DFT results

We ran r2SCAN+rVV10 on CsAsO$_{2}$ (cesium metaarsenite) [Cc] and found that its formation energy is -1.66 eV per atom. We ran r2SCAN+rVV10 on monoclinic InGaO3 [C2/m] and found that its volume is 12.2 Å³ per atom. In experiments on InGaO3 (P63/mmc), the volume is 11.42 Å³/atom (diffraction).